DFT results

[r²SCAN+rVV10] PaC (Fm-3m): photon-energy span of the hyperbolic band = 0.00 eV, C* = 1, color coordinate L* = 67, CIELAB a* = 1, colour coordinate b* = 1, minimum plasma energy over polarizations = 5.76 eV
[r2SCAN] Sc2TaC3 (Immm): cell volume per atom = 11.9 Å³ per atom
[Boltzmann equation in r²SCAN] La2Be2SiO7 (C2/c): coherence fraction κ_C/(κ_P + κ_C) at room temperature from r2SCAN BTE calculations = 8.67 %, max-to-min anisotropy ratio of the phonon thermal conductivity at room temperature from r²SCAN BTE calculations = 1.14, lowest directional κ_L at room temperature (r2SCAN) = 6.20 W/(m·K), mean ratio of phonon line width to phonon frequency at room temperature (DFT-BTE, r2SCAN) = 1.85 %, average κ_L at room temperature (BTE, r2SCAN) = 6.60 W/(m·K)
[Boltzmann transport at a constant relaxation time (r²SCAN's bands fitted to HSE06's, with spin-orbit coupling)] CaPb4Se5 (I4/m), temperature: 600, bands: hse06, doping: 19: p-type Seebeck coefficient S (10¹⁹ cm⁻³, 600 K, CRTA) = 422 μV K⁻¹, hole inertial (conductivity) effective mass at 600 K for p = 10¹⁹ cm⁻³ = 0.33 m₀, p-type complexity factor N_v*K* at 600 K and p = 10¹⁹ cm⁻³ = 8.0, maximum p-type power factor at 600 K (τ = 10 fs) = 45.2 μW/(cm K²), peak thermoelectric power factor (PF) for holes along the most favourable axis at 600 K with a constant relaxation time of 10 fs = 66.6 μW/(cm K²), p-type PF_best/PF_worst at 600 K and the optimal doping for the best axis = 1.9
[r2SCAN] MoIr2 (Pmmn): mass per unit volume = 18.26 g/cm^3, E_compound − E_competing phases = 120 meV/atom, cohesive energy per atom = 6.87 eV atom⁻¹, N(E_F) = 0.64 per eV per atom
[HSE06] ordered Hg0.25Cd0.75Se (I-42m): calculated E_g = 1.08 eV
[r2SCAN] (116) Hg2In4Sn3 surface (I4/mmm): surface energy = 0.32 J/m^2
[r²SCAN+rVV10] (112) ordered Cs1.5K0.5NaYOF5 surface (Immm) (remark: perhaps lowered by a distortion): surface energy = 0.49 J/m^2
[r2SCAN] IrSi3As3 (Cm): direction-averaged CLTE at room temperature (full QHA with r2SCAN) = 5.8 ppm/°C, degree of cancellation of the positive thermal expansivity contribution by negative-γ phonon modes at room temperature (r2SCAN meta-GGA) = 1 %
[r2SCAN] Nd2Zn6Ge3 (P-62m): heat of formation = -0.48 eV atom⁻¹
[r²SCAN+rVV10] Ag3Ge5P6 (I-43m): cell volume per atom = 19.6 Å³ per atom; vs measured: volume 19.64 Å³/atom (diffraction)
[r2SCAN] Zr4Tc (I4/m): calculated E_g = 0.00 eV
[r2SCAN] Li8CuAg2AuSb4 (I-42m): magnetic moment = 0.00 Bohr magnetons per atom
[r²SCAN+rVV10] RbKPt (Pnma): bulk elastic modulus = 19 GPa
[r²SCAN+rVV10] CaY4BiSe4 (I4/m): modulus of rigidity (G) = 41 GPa, Young's modulus = 103 GPa
[PBEsol] TlLa2VMo2O12 (C2/c): bulk elastic modulus = 84 GPa
[r²SCAN+rVV10] ordered Ga0.125Al0.875Sb (F-43m): bulk elastic modulus = 57 GPa
[AMSET without the carriers' screening of phonons (r²SCAN's bands fitted to HSE06's, with spin-orbit coupling)] CdSb2 (P2_1/c): hole drift mobility μ computed using AMSET at a carrier density of 10¹⁹ cm⁻³ and 300 K = 176 cm²/Vs
[phonons alone in r²SCAN, at 300 K] Mg2Ni9Ge8 (P-31m): electron MFP at room temperature from r²SCAN = 8.0 nm
[HSE06] ZnSb2O4 (P4_2/mbc): calculated E_g = 3.63 eV
[HSE06] Sb3AsO6 (P2_1): magnetic moment = 0.00 Bohr magnetons per atom
[r2SCAN] (013) Tb3Au5Zn6 surface (Immm): surface energy = 1.17 J/m^2
[r²SCAN+rVV10] Na2SnSCl2 (Imm2): heat of formation = -1.51 eV atom⁻¹
[Boltzmann equation in the hybrid HSE06] Li2Cu4TaVS8 (P-42m), temperature: 300: average lattice thermal conductivity at room temperature from the Boltzmann transport equation (HSE06) = 4.40 W/(m·K), HSE06 lattice thermal conductivity along the least conductive direction at room temperature = 1.69 W/(m·K), ratio of the largest to the smallest principal lattice thermal conductivity at room temperature calculated with the HSE06 hybrid functional = 3.4, mode-averaged phonon linewidth normalized by frequency at room temperature with the HSE06 hybrid functional = 3.4 %, off-diagonal fraction κ_OD/κ_L at room temperature from phonon Boltzmann transport at the HSE06 level = 3.07 %
[r2SCAN] Zr2Rh6B (Fm-3m): cell volume per atom = 14.3 Å³ per atom
[r²SCANh] DyLuS3 (Pnma), no spin (remark: 4f levels left out): calculated E_g = 3.14 eV
[r2SCAN] (011) Al3Si2 surface (Pmma): surface energy = 1.09 J/m^2
[r²SCAN+rVV10, from the optical spectrum] La3Mg2P2Se2 (R-3m): intraband plasma frequency = 3.66 eV
[r2SCAN] Sc3C4 (P4/mmm): mass per unit volume = 3.60 g/cm^3, E_compound − E_competing phases = -3 meV/atom, cohesive energy per atom = 6.63 eV atom⁻¹, N(E_F) = 0.27 per eV per atom
[r²SCAN, for the best-conducting or the mean polarisation] ordered MgCuSn0.75Ge0.25 (P-43m): lowest plasmon resonance energy (max-conductivity or avg. polarization) = 2.07 eV
[r²SCAN+rVV10] BiSiTe3 (R-3): modulus of rigidity (G) = 13 GPa, Young's modulus = 34 GPa
[r²SCAN, from the optical spectrum] Ca2Te2O7 (Fd-3m): intraband plasma frequency = 2.82 eV